Crystal & Space group & Case & experiment & Functional & Remark & Result \\
\hline
(1 1 2)-oriented tetragonal TiAl2Ge surface & I4/mmm, tetragonal & slab: large & - & RPBE & relaxed again to a volume 8% larger than its try's & Cl adsorption energy (RPBE) -1.10 eV; energy of adsorption of OH (GGA-RPBE) -0.86 eV; RPBE ΔΔE_ads (Cl − OH) -0.23 eV \\
(0 0 1)-oriented orthorhombic TaNbB2 surface & Amm2, orthorhombic & - & - & r2SCAN meta-GGA & - & surface energy per unit area 3.8 J/m² \\
monoclinic Li4CdGe2Te3Se4 & C2, monoclinic & - & - & r2SCAN+rVV10 & - & ρ 4.41 g cm⁻³; ΔE vs. competing phases 20 meV per atom; cohesive energy 3.20 eV per atom \\
(1 0 1)-oriented orthorhombic palladium diarsenide surface & Pnnm, orthorhombic & - & - & r2SCAN+rVV10 & - & work function 5.2 eV \\
hexagonal K2Pt3Sb3 & P6_3/mcm, hexagonal & - & - & r2SCAN+rVV10 & - & ρ 6.69 g cm⁻³; ΔE vs. competing phases 312 meV per atom; cohesive energy 3.79 eV per atom; electronic density of states at the Fermi level N(E_F) 0.44 per eV per atom \\
tetragonal Cu2Zn3Br8 & P-4, tetragonal & lithium dopant on a zinc site (Li_Zn) & - & r2SCAN+rVV10, against HSE06's band edges & - & acceptor energy level E_A measured from the top of the valence band 0.95 eV; trap depth of the deepest defect level, relative to the nearest band edge 0.95 eV \\
monoclinic In8Ga6AlMoF32 & P2/m, monoclinic & - & - & r2SCAN meta-GGA & the magnetic order is undecided & site magnetic moment (max.) 1.70 μB; magnetisation μ_0M 0.05 T; energy by which FM order is favored over the best competing order 0.0 meV per magnetic atom \\
orthorhombic Ba2Bi2O5 & Pnma, orthorhombic & - & - & the study of doping limits (r2SCAN, against HSE06's band edges) & - & p-type Fermi-level pinning energy above the valence-band maximum 0.71 eV; CBM energy minus n-type Fermi-level pinning energy 0.08 eV \\
(10-10)-oriented trigonal Ti6Sn2O surface & P-3m1, trigonal & - & - & r2SCAN meta-GGA & - & surface energy per unit area 1.5 J/m² \\
half-Heusler ZrCoSn & - & - & ZrCoSn (P-62m): volume 17.48 Å³/atom (diffraction) & r2SCAN meta-GGA & - & mean atomic volume 19 Å³/atom \\
VNi5 & P2/m & - & - & HSE06 hybrid DFT & - & calculated energy band gap 0.0 eV \\
AgFeO3 & Cmcm & - & - & r2SCAN+U & - & ρ 5.87 g cm⁻³ \\